Calculated properties

Compound, Symmetry, Case, observed, Theory, Remark, Result
PrSF, "P4/nmm, tetragonal", -, -, GGA-PBEsol, -, largest on-site spin moment 1.925 μB
SnVO₄, "I4₁md, tetragonal", -, -, HSEsol, -, largest on-site spin moment 0.873 μB
AlRuCl₆, "R-3m, rhombohedral", uniaxial strain ε = -1% along [0001], -, rVV10, not the ground state, largest on-site spin moment 0.737 μB; strain energy 0.574 meV atom⁻¹; tension-positive uniaxial stress -0.611 GPa
HfAl2Mn3, P4/mmm, -, -, rev-vdW-DF2+SOC, doubtful: the result may owe much to the strain of another method's geometry, largest on-site spin moment 2.648 μB
Co₂BaF₆, "P-31m, trigonal", uniaxial strain ε = +2.4% along [11-20], -, MS-B86bl, -, largest on-site spin moment 2.760 μB
TiYBr₂Cl₄, "P1, triclinic", -, -, r2SCAN0, -, largest on-site spin moment 0.888 μB
Ba2OsBiO6, R-3, -, -, r2SCAN meta-GGA, not the ground state, largest on-site spin moment 1.629 μB
GdHBr₂, "P6₃/mmc, hexagonal", same cell size and shape as ErHBr₂, -, r2SCAN+D3(BJ), -, largest on-site spin moment 6.828 μB
VWTe₄, "Amm2, orthorhombic", -, -, HSE06 hybrid DFT, -, largest on-site spin moment 1.481 μB
ErCsTe₂, "R-3m, rhombohedral", -, -, PBEsol+SOC, not the ground state, largest on-site spin moment 2.456 μB
CuNiGe3O8, Cm, -1.5% biaxial strain in the (100) plane, -, GGA-PBEsol, -, largest on-site spin moment 1.568 μB; mean in-plane stress (negative in compression) -6.290 GPa
CrSiTe₃, "R-3, rhombohedral", "under uniaxial strain of +2.4% in the [1-100] direction, other dimensions fixed", "unstrained CrSiTe3 (rhombohedral van der Waals layered, R-3): ordered moment 2.8 μB (single crystal, for Cr, 2 K, isothermal magnetization)", r2SCAN+rVV10, -, largest on-site spin moment 3.340 μB
CrYF₆, "R-3, rhombohedral", (0001) plane strained biaxially by -4.5%, -, PBEsol+SOC, -, largest on-site spin moment 2.811 μB; largest magnitude of the atomic orbital moment μL 0.039 μB
IrSrF₆, "R-3, rhombohedral", -, -, HSE06 hybrid DFT, -, largest on-site spin moment 0.632 μB
SnMnTl₂S₄, "I-42m, tetragonal", -, -, PBEsol+U, -, largest on-site spin moment 4.523 μB
ZnVCaF₆, "P312, trigonal", (0001) plane strained biaxially by +1.2%, -, HSE06 hybrid DFT, -, largest on-site spin moment 2.455 μB; strain energy 1.203 meV atom⁻¹; mean in-plane stress (negative in compression) 1.199 GPa
BaCoSiO6, P312, on the lattice of BaIrSiO6, -, GGA-PBEsol, -, largest on-site spin moment 1.531 μB
YCrO3, R-3c, on the lattice of LaCrO3, "unstrained YCrO3 (Pnma): ordered moment 2.96 μB (for Cr, 4.2 K)", rVV10+U, -, largest on-site spin moment 2.753 μB
SnNiO₃, "R-3, rhombohedral", uniaxial strain ε = -1.5% along [11-20], -, r2SCAN+rVV10, -, largest on-site spin moment 1.692 μB
EuMnSbF, Pmmn, -, -, N12, -, largest on-site spin moment 6.630 μB
TaGdO₄, "P2/c, monoclinic", -, -, GGA-PBEsol, -, largest on-site spin moment 6.870 μB
VRbCl₃, "P6₃/mmc, hexagonal", -, "ordered moment 2.3 μB (for V, extrapolated to 0 K)", PBE0, not the ground state, largest on-site spin moment 2.638 μB
Zn₂BeMnO₄, "I-42m, tetragonal", "under uniaxial strain of -2.4% in the [110] direction, other dimensions fixed", -, MS1, -, largest on-site spin moment 4.431 μB
CoAuNa₂O₄, "Pm, monoclinic", -, -, mBEEF, -, largest on-site spin moment 1.619 μB
CoSnCl5F, P1, at 1 GPa, -, HISS, -, largest on-site spin moment 2.711 μB
IrClBr₃, "Cc, monoclinic", -, -, HSE06+D3(BJ), -, largest on-site spin moment 0.507 μB
Mn2OSe, I-42d, on the lattice of Cd2OSe, -, GGA-PBEsol, -, largest on-site spin moment 4.249 μB
alpha-O, C2/m, -, -, DFT-LDA, -, largest on-site spin moment 1.000 μB
Cr₄MnCoSe₈, "F-43m, cubic", -, -, HSE06 hybrid DFT, not the ground state, largest on-site spin moment 4.488 μB
NiCs₂F₅, "P4/mmm, tetragonal", -, -, AM05+U, -, largest on-site spin moment 2.295 μB
Eu2FeH6, Fm-3m, -, -, HSE06 hybrid DFT, -, largest on-site spin moment 6.879 μB
MoF₃, "R-3c, rhombohedral", -, "ordered moment 3 μB (distorted ReO3 type, for Mo)", mBEEF, not the ground state, largest on-site spin moment 2.653 μB